Computed values

Pt2CoNiSi8 (space group R3m) | SevenNet-l3i5 (machine-learned potential) | min. optical phonon freq. at Γ (imag. as negative): 30.17 cm^-1
Pb2CdAs2 (space group Cmc21), +3% shear strain between [100] and [001] | DFT (PBE) (remark: doubtful) | harmonic average of the effective mass of holes over crystal directions: 0.214 m_0
tetragonal NbHfPb2O6 (space group P4mm, #99) | MACE-MPA-0 (machine-learned potential) (remark: without LO-TO splitting) | top zone-centre optical mode: 592 cm^-1
Al3PAsSb (space group Imm2) | SevenNet-0 (machine-learned potential) | formation energy from the elements: -0.41 eV per atom
orthorhombic ordered Ga0.5Al0.5N (space group Pmn21, #31), uniaxially strained by +2.4% along [100], zero transverse strain | WC | harmonic average of the effective mass of holes over crystal directions: 0.551 m_0
Bi3SbTe6, sheet | PW91 | ionization potential (IP): 5.22 eV
MgGeN2 (space group P3m1) | PET-OMat-S (machine-learned potential) | c44: 57.48 GPa | νH: 0.261 | longitudinal sound velocity vl (polycrystalline): 7.244 km/s | transverse wave speed cT in a polycrystalline solid: 4.123 km/s | Debye temperature from elastic constants: 590.5 K
HfNi5 (space group F-43m) | LAK (remark: doubtful: it includes the strain energy of another functional's geometry) | formation energy from the elements: -0.24 eV per atom
monoclinic Ge2CO6 (space group C2, #5), applied [010]–[100] shear of +3% | r2SCAN meta-GGA | average electron effective mass: 0.52 m_0
ordered W0.5Mo0.5O3, sheet | HSE06@PBE | calculated bandgap: 2.86 eV
trigonal ordered Ge0.25Si0.75 (space group P3m1, #156) | DFT (PBEsol) (remark: without LO-TO splitting) | top zone-centre optical mode: 492 cm^-1 [experimental value: Ge0.25Si0.75 (diamond-type random alloy, Fd-3m): highest zone-centre phonon 502 cm⁻¹ (film, 300 K, Raman scattering)]
orthorhombic ordered VSe0.5S0.5 (space group Pmmn, #59), under biaxial strain of -1.6% in the (010) plane | DFT (PBEsol) | density of electronic states g(E) within roughly 0.2 eV on either side of the Fermi level: 0.833 states/eV per atom | E_strain: 5.391 meV per atom | mean in-plane normal stress in the tension-positive convention: -3.812 GPa
L12 Au3Ni (space group Pm-3m), at 2 GPa | DFT (PBEsol) | a-axis length: 3.957 Å | density: 17.41 g/cm^3 | ⟨dNN⟩: 2.798 Å | min. Au–1NN distance: 2.798 Å | longest Au–neighbour distance in the first coordination sphere: 2.798 Å | ΔV/V: -1.060 %
monoclinic Li4SbVO6 (space group C2/c, #15) | r2SCAN meta-GGA | magnetic moment: 0.17 μB/atom
rhombohedral MnCdO2 (space group R-3m, #166), under biaxial strain of +1.2% in the (0001) plane | DFT (PBE) | perpendicular strain ε⊥ along the (0001) normal: -1.255 %
monoclinic Pb6SeS5 (space group C2/m, #12) | DFT (PBE) | calculated bandgap: 0.48 eV
wurtzite aluminum antimonide, at 0.5 GPa | DFT (PBE) | a-axis length: 4.373 Å | c: 7.199 Å | density: 4.144 g/cm^3 | ⟨dNN⟩: 2.682 Å | d_min(Al–any atom): 2.682 Å [experimental value: AlSb (cubic, F-43m) at ambient pressure: density 4.26 g/cm³ (298 K)]
cubic WMgSrBaO6 (space group F-43m, #216) | DFT (PBE) | a-axis length: 8.103 Å | density: 6.607 g/cm^3 | ⟨dNN⟩: 2.145 Å
trigonal AuSbPBr (space group P3m1, #156), at 2 GPa | PBE+D3(BJ) | volume per atom: 24.2 Å3/atom
tetragonal ZrAl2SrO6 (space group I-42m, #121) | PBE+U | average electron effective mass: 1.29 m_0
cubic TlPbI3 (thallium lead iodide) (space group Pm-3m, #221) | revPBE | volume per atom: 53.8 Å3/atom [experimental value: TlPbI3 (Cmcm): volume 40.81 Å³/atom (diffraction)]
AuScZn2 (space group Fm-3m) | DFT (PBEsol) | density of electronic states g(E) within roughly 0.2 eV on either side of the Fermi level: 0.326 states/eV per atom | mean magnitude of the group velocity on the Fermi surface: 6.503 10⁵ m/s
RhAl3 (space group P-6m2) | MACE-MPA-0 (machine-learned potential) | formation energy from the elements: -0.41 eV per atom
cubic Cd3SrF8 (space group Pm-3m, #221), at 8 GPa | r2SCAN meta-GGA | volume per atom: 12.9 Å3/atom
trigonal Ti3SrBa2O9 (space group P-3m1, #164), -3% strain applied along the [11-20] axis | DFT (PBE) | E_strain: 10.53 meV per atom | uniaxial stress σ (positive in tension): -8.699 GPa
Cs2MnGe3O9 (space group P63/m) | PBE+U | a-axis length: 7.221 Å | c: 10.43 Å
orthorhombic MnNbB2 (space group Amm2, #38) | DFT (PBEsol) | volume per atom: 9.8 Å3/atom
CsCl-type CoTi, -2.25% strain applied along the [111] axis | DFT (PBE) (remark: doubtful) | calculated bandgap: 0.00 eV [experimental value: unstrained CoTi (Pm-3m): band gap 0 eV (a metal, no gap)]
ZnSnN2 (space group R3m) | DFT-LDA (remark: doubtful: it includes the strain energy of another functional's geometry) | formation energy from the elements: -0.12 eV per atom
tetragonal ZnMg2O3 (space group I4/mmm, #139), (001) biaxial strain, ε∥ = +1.6%, ε⊥ = 0 | DFT (PBEsol) (remark: without LO-TO splitting) | top zone-centre optical mode: 549 cm^-1
orthorhombic Ga4Cr (space group Immm, #71) | DFT (PBE) (remark: not the ground state) | formation energy from the elements: 0.15 eV per atom
monoclinic Sn2Cu2Ag3Pd (space group Pm, #6), (100) biaxial strain, ε∥ = +1%, ε⊥ = 0 | DFT (PBEsol) | density of electronic states g(E) within roughly 0.2 eV on either side of the Fermi level: 0.319 states/eV per atom | E_strain: 2.385 meV per atom | mean in-plane normal stress in the tension-positive convention: 2.474 GPa